Benchmark for vlasovite (Na2ZrSi4O11) (C2/c)

Volume. Calculations give 13.13 Å³/atom with r2SCAN meta-GGA. Measurements give 12.78 Å³/atom (diffraction) and 12.78 Å³/atom (diffraction).

Density. Calculations give 2.99 g/cm³ with r2SCAN meta-GGA. Measurements give 2.97 g/cm³ (vlasovite, natural mineral, specific gravity).